Simulation summary

SevenNet-l3i5+D3(BJ) (machine-learned potential) gives ZnSiN2 in R3m (at 5 GPa) a mean atomic volume of 10 Å^3/atom. HSE predicts that CsAcSeTe in R3m, no. 160 (uniaxial strain ∥ [0001]: -0.8%) has a mean atomic volume of 42 Å^3/atom. HSE12+SOC gives Ba2IrO4 in I4/mmm, no. 139 (ε_biax = +0.5% in the (110) plane) a mean atomic volume of 15 Å^3/atom. r²SCAN gives Cd5S4Te in R3m (remark: doubtful: the gap is so narrow that the bands may be inverted) a directionally averaged hole effective mass (harmonic mean) of 0.277 mₑ. PBEsol+D3(BJ) predicts that CaZnO2 in Pnma, no. 62 has a mean atomic volume of 11 Å^3/atom. HSE gives Y2Mn2CoCuGe4 in C222, no. 21 a net magnetization of 1.0 μB/atom. r²SCAN gives ScIn3Bi2O4 in Amm2, no. 38 an average distance from In to its 4 nearest neighbors of 2.190 Å. rVV10 gives Mg2Al2Se3Te2 in P-3m1, no. 164 an electron effective mass m* of 0.31 mₑ. AM05 gives MgZn2S3 in P3m1, no. 156 (using the MgCd2S3 cell parameters) a computed Eg (direct) of 1.697 eV. rSCAN gives ZrSnS3Se in C2/m, no. 12 a computed Eg of 0.3 eV. r²SCAN gives HZO in Pc, no. 7 (ε_biax = +0.5% in the (001) plane) a computed Eg (direct) of 4.687 eV. GGA-PBEsol predicts that Nb3N5 in Cmcm, no. 63 has a mean atomic volume of 13 Å^3/atom. SevenNet-l3i5 (machine-learned potential) gives Cs5NaH4F2 in Cmmm, no. 65 a compression modulus of 11 GPa. HSE predicts that In3Al4P7 in R3m, no. 160 (uniaxial strain ∥ [1-100]: +3.6%) has a computed Eg (direct) of 2.333 eV. HSE gives potassium tantalate in Pm-3m, no. 221 (uniaxial strain ∥ [111]: -2%) a computed Eg (direct) of 4.048 eV, a strain energy Es of 4.655 meV atom⁻¹ and a stress along the uniaxial loading direction (positive for tension) of -5.729 GPa. Experimentally, unstrained KTaO3 (Pm-3m) has a smallest direct gap of 4.15 eV (295 K, spectroscopic ellipsometry). r²SCAN predicts that LuAlCO in P6_3mc, no. 186 (using the ScAlCO cell parameters) has an average distance from each atom to its closest neighbor of 1.928 Å and a Lu-site bond length averaged over the 6 nearest neighbours of 2.280 Å.